[r2SCAN] hexagonal Sr4O3 in P6_3/mmc: volume = 21 Å³ per atom
[r2SCAN+U] rhombohedral ScMnNaO3 in R3m: volume = 12 Å³ per atom
[r2SCAN+rVV10] monoclinic SnAu2O4 in C2/c: volume = 14 Å³ per atom
[r2SCAN] monoclinic V6La3Ge5 in P2/m: volume = 20 Å³ per atom
[r2SCAN] orthorhombic CoNiCa2N2 in Pmmm: volume = 15 Å³ per atom
[r2SCAN+rVV10] chalcopyrite AlAgTe2: volume = 30 Å³ per atom; vs expt.: volume = 29.31 Å³/atom (diffraction)
[HSE06+D3] RuPoBr6 in P-1: volume = 30 Å³ per atom
[r2SCAN] trigonal In13P11S3 in P3: volume = 26 Å³ per atom